* ordered In0.5Al0.5As0.5P0.5 in Pm: SevenNet-0 (machine-learned potential) (remark: without LO-TO splitting) ω_max(Γ) 371 cm⁻¹
* GeHf2O6 in C222: vdW-DF-C09 mean atomic volume 21.6 Å3/atom
* PbSi5 in C2/m: PBE (remark: doubtful: it includes the strain energy of another functional's geometry) E_f 0.19 eV per atom
* CsLiTeO4 in I-4: HSE06@PBE computed band-gap energy 4.66 eV
* h-boron nitride, input structure in space group P63/mmc: rev-vdW-DF2 computed band-gap energy 3.48 eV; vs measured: band gap 6.0 eV (hexagonal, direct)
* TiSi2 (titanium disilicide) in Fm-3m: PBE mean atomic volume 17.5 Å3/atom; vs measured: TiSi2 (Fddd): volume 14.14 Å³/atom (diffraction)
* BaCa2PAs in P4mm: PBEsol E_f -1.00 eV per atom
* Sn3SSe5, sheet: PBEsol (remark: doubtful) E_vac − E_CBM 5.20 eV